Compound	Symmetry	System	Functional	Remark	Magnetic moment per atom [μB per atom]	observed
Cu$_{2}$FeAlO$_{4}$	P-3m1	-	r2SCAN	-	0.62	-
UAuSb2	P4/nmm	+2% biaxial strain in the (001) plane	PBEsol	-	0.00	unstrained UAuSb2 (P4/nmm): saturation moment per atom 0.2 μB (1.9 K, spontaneous magnetization)
MnPtCu$_{2}$	P4/mmm	at a pressure of 2.5 GPa	LDA	-	1.10	-
Li2BaCrO4	I-42m	spins 90° spiral	PBEsol+U	-	0.00	-
C$_{4}$H$_{12}$CuN$_{2}$O$_{4}$	P2$_{1}$/c	at a pressure of 2 GPa	mTASK	doubtful: the run may have ended in a false, metastable or unconverged electronic or spin state	0.04	-
Y$_{2}$Ni$_{3}$MnGe$_{4}$	P-4m2	-	PBEsol+SOC	-	0.23	-
Sr2HfMoO6	Fm-3m	on the lattice of Ba2HfMoO6	r2SCAN	doubtful: the cells may be in different spin or electronic states, so their differences needn't come from the stated change	0.20	-
V$_{2}$Fe$_{3}$Ni$_{4}$	C2/m	-	mBEEF	doubtful	0.69	-
Cd$_{2}$CrAl$_{3}$O$_{8}$	R-3m	under +2.25% shear between [11-20] and [0001]	PBEsol	-	0.21	-
DyAgCu$_{3}$Au	R3m	-	r2SCAN	-	0.83	-
NpH3	P-3m1	+3.6% biaxial strain in the (0001) plane	GAM	-	0.00	-
Mn$_{2}$NiAl$_{3}$	P4/mmm	-	LAK	-	0.88	-
TiMnCoGa	F-43m	-0.8% (001) biaxial strain	PBEsol+SOC	-	0.23	-
Rh$_{2}$CoPtAl$_{4}$	R-3m	+2% (0001) biaxial strain	r2SCAN	-	0.21	-
NiCo$_{6}$Al	P4/mmm	-	r2SCAN	-	1.38	-
Co$_{4}$Pd$_{3}$Ni$_{3}$	P3m1	ε_[11-20] = +1%, uniaxial	r2SCAN	-	1.10	-
Ag$_{2}$NiGeSe$_{4}$	I-4	ferromagnetically ordered	OFR2	-	0.18	-
Mn3B4	Immm	-2.4% biaxial strain in the (100) plane	r2SCAN-L	-	0.78	-
Mn$_{2}$InTaO$_{6}$	R3	-	HISS	-	0.00	-
Pt$_{7}$Co	Fm-3m	lattice fixed to that of Ru$_{7}$Co	PBEsol	-	0.41	-
Mn3Fe2Pd	P3m1	-	HSE06	not the ground state	3.20	-
CrRh4RuAl2	P4/mmm	-	BEEF-vdW	-	0.32	-
Mn2Co3Sn	P-3m1	on the lattice of Mn2Co3Ge	rMS-RPBEl	-	1.50	-
CuAl2O4	Fd-3m	+1% uniaxial strain along [001]	PBEsol	-	0.14	-
IrNi$_{4}$	Immm	-	r2SCAN	-	0.70	-
Fe$_{5}$B$_{2}$	Cmmm	-	rVV10	-	1.47	-
W$_{2}$CoPd$_{4}$Cu	P4/mmm	-	TM	-	0.42	-
Fe$_{3}$CoMn$_{2}$	C2/m	-	HSE06	doubtful: the run may have ended in a false, metastable or unconverged electronic or spin state	1.86	-
Ba$_{2}$AgNiSb$_{2}$	P-6m2	-	GAM	-	0.05	-
Co2Te	Cmcm	-	HISS	-	1.28	-
Pt2FeNi	Imm2	-	HSE06	-	1.26	-
cubic PbVO$_{3}$	-	lattice fixed to that of BaVO$_{3}$	LDA (VWN)	-	0.07	-